Calculated properties

formula, space group, functional, result, experimental value
α-cristobalite SiO2, P41212, r2SCAN meta-GGA, elastic constant C44 75.96 GPa; Poisson's ratio (Hill average) -0.244; longitudinal speed of sound in a polycrystal 5.525 km/s; transverse speed of sound in a polycrystal 4.273 km/s; elastic Debye temperature 558.7 K, "C44 67.2 GPa (single crystal, Brillouin scattering), Poisson's ratio -0.166 (α-cristobalite, 298 K, isotropic aggregate average from single-crystal elastic constants), Debye temperature 475 K (α-cristobalite, calorimetric, low-temperature limit, approximate); SiO2 (amorphous): transverse speed of sound 3.76 km/s; SiO2 (phase not stated): longitudinal speed of sound 5.9 km/s (ceramic, density 2.63 g/cm3, plate impact tests)"
Cs3NbSe3Te, "R3m, No. 160", MACE-MPA-0 (machine-learned potential), elastic constant C44 9.88 GPa; highest zone-centre vibration of the computed cell 290.7 cm⁻¹; Poisson's ratio (Hill average) 0.348; longitudinal speed of sound in a polycrystal 2.109 km/s; transverse speed of sound in a polycrystal 1.018 km/s; elastic Debye temperature 96.72 K, -
HfInSe, "P4/nmm, No. 129", MACE-MPA-0 (machine-learned potential), elastic constant C44 45.32 GPa; Poisson's ratio (Hill average) 0.364, -
Zn2SnGeAs4, "I-4, No. 82", PET-OMat-S (machine-learned potential), elastic constant C44 42.67 GPa; Poisson's ratio (Hill average) 0.250; longitudinal speed of sound in a polycrystal 4.350 km/s; transverse speed of sound in a polycrystal 2.511 km/s; elastic Debye temperature 284.1 K, -
C3Si4Ge7, "R3m, No. 160", PET-MAD-S 1.6 (machine-learned potential), elastic constant C44 54.93 GPa; Poisson's ratio (Hill average) 0.244; Vickers hardness (empirical estimate) 9.366 GPa; longitudinal speed of sound in a polycrystal 6.357 km/s; transverse speed of sound in a polycrystal 3.700 km/s; elastic Debye temperature 473.5 K, -
BaPd2Ga, R-3m, SevenNet-l3i5 (machine-learned potential), elastic constant C44 11.02 GPa; Poisson's ratio (Hill average) 0.372; longitudinal speed of sound in a polycrystal 3.347 km/s; transverse speed of sound in a polycrystal 1.511 km/s; elastic Debye temperature 174.6 K, -
HgPbS, "P3m1, No. 156", DFT (PBEsol), elastic constant C44 14.60 GPa; Poisson's ratio (Hill average) 0.311; longitudinal speed of sound in a polycrystal 2.155 km/s; transverse speed of sound in a polycrystal 1.130 km/s; elastic Debye temperature 125.8 K, -
BaZn2Al, "R-3m, No. 166", PET-MAD-S 1.6 (machine-learned potential), elastic constant C44 18.37 GPa; Poisson's ratio (Hill average) 0.270; longitudinal speed of sound in a polycrystal 3.945 km/s; transverse speed of sound in a polycrystal 2.214 km/s; elastic Debye temperature 250.1 K, -